Comparing methods with experiment: volume

Ce6Mg23Sn (Fm-3m)
- calculated, r2SCAN: 26.11 Å³/atom
- experiment: 26.09 Å³/atom (298 K, diffraction)

C6H6NO6P (P21)
- calculated, r2SCAN+rVV10: 9.71 Å³/atom
- experiment: 10.17 Å³/atom (100 K, diffraction)

GeBr2 (P21/c)
- calculated, r2SCAN+rVV10: 29.78 Å³/atom
- experiment: 30.49 Å³/atom (diffraction)

Y2MoO3(SeO3)3 (P-1)
- calculated, r2SCAN+rVV10: 12.95 Å³/atom
- calculated, r2SCAN: 13.17 Å³/atom
- experiment: 13.04 Å³/atom (298 K, diffraction)